Calculations on ZrSi3C2Ge2 (space group Amm2) with DFT-PBEsol yield a cell volume per atom of 16.4 Å3/atom.
Calculations on rhombohedral BiFeO3 (space group R3m) with MACE-MPA-0 (machine-learned potential) yield a cell volume per atom of 13.7 Å3/atom. When BiFeO3 (R3c) is measured, the volume is 12.36 Å³/atom (296 K, diffraction).
With rev-vdW-DF2, we obtain for MnBN2 (space group P-6m2) a cell volume per atom of 12.4 Å3/atom.
With MACE-MPA-0 (machine-learned potential), we obtain for rhombohedral Cs2Al2SO3 (space group R-3m) ((0001)-plane biaxial strain: +1.5%) a cell volume per atom of 21.4 Å3/atom.
With PET-OMat-S+D3(BJ) (machine-learned potential), we obtain for tetragonal YInN2 (space group I41/amd) a cell volume per atom of 13.6 Å3/atom.
With EAM (force field), we obtain for W7Mo (space group P-4m2) (-1.5% uniaxial strain along [110]) a cell volume per atom of 16.5 Å3/atom.
With DFT-PBEsol, we obtain for rhombohedral AlIn2GaO6 (space group R3) a cell volume per atom of 10.9 Å3/atom.
With r2SCAN+rVV10, we obtain for rhombohedral SnSc2Te4 (space group R-3m) a cell volume per atom of 30.7 Å3/atom.
Calculations on B1 LiCl with PET-OMat-S (machine-learned potential) yield a cell volume per atom of 17.0 Å3/atom. Experiment gives it a volume of 17.00 Å³/atom (diffraction).
Calculations on monoclinic Ni2InSb (space group P21) (external pressure of 4 GPa) with DFT-PBE yield a cell volume per atom of 16.2 Å3/atom.
With DFT-r2SCAN, we obtain for PbZrO3 (space group Pm-3m) (at 20 GPa) a cell volume per atom of 13.1 Å3/atom. When PbZrO3 (Pbam) at ambient pressure is measured, the volume is 14.27 Å³/atom (100 K, diffraction).
Calculations on α-Pt2Si with DFT-r2SCAN yield a cell volume per atom of 15.5 Å3/atom. Measurements on Pt2Si (I4/mmm) find a volume of 15.49 Å³/atom (diffraction).
With PET-OMAD-S (machine-learned potential), we obtain for tetragonal Ti2TaRu3 (space group P4/mmm) a cell volume per atom of 14.6 Å3/atom.
With DFT-PBEsol, we obtain for orthorhombic TaNbO4 (space group Cmmm) (external pressure of 10 GPa) a cell volume per atom of 11.3 Å3/atom.
With PET-OMat-S (machine-learned potential), we obtain for TiCoCuAl (space group P4mm) a cell volume per atom of 13.1 Å3/atom.
With MACE-MPA-0 (machine-learned potential), we obtain for CrFeAs2 (space group Pmc21) a cell volume per atom of 14.3 Å3/atom.